Computed values

Task: estimate the DFT-PBEsol result for tetragonal VZrTiN$_{3}$ [I4mm, tetragonal].
Answer: bulk modulus 279 GPa

Q: What does DFT-r2SCAN give for cubic TaWMo$_{2}$ [Fm$\bar{3}$m, cubic]?
A: The bulk modulus is 269 GPa.

Task: estimate the MACE-MPA-0 (machine-learned potential) result for Au2BiSn [P-6m2].
Answer: bulk modulus 68 GPa

Task: estimate the DFT-PBEsol result for hexagonal LaGa$_{2}$ [P6/mmm, hexagonal].
Answer: bulk modulus 74 GPa

Q: What does DFT-PBEsol give for trigonal Hf$_{2}$TiC$_{3}$ [P$\bar{3}$m1, trigonal]?
A: The bulk modulus is 251 GPa.

Task: estimate the SevenNet-0 (machine-learned potential) result for trigonal AuAg$_{2}$In [P3m1, trigonal].
Answer: bulk modulus 72 GPa

Experimentally, unstrained Mg3Bi2 (trigonal CaAl2Si2-type, P-3m1) has a bulk modulus of 37 GPa (300 K, equation of state fit to powder XRD).
Q: What does DFT-PBEsol give for trigonal Mg$_{3}$Bi$_{2}$ [P$\bar{3}$m1, trigonal] (lattice parameters set to Mg$_{3}$Sb$_{2}$ values)?
A: The bulk modulus is 53 GPa.

Task: estimate the DFT (LDA) result for cubic Rb$_{3}$AgCl$_{4}$ [Pm$\bar{3}$m, cubic].
Answer: bulk modulus 28 GPa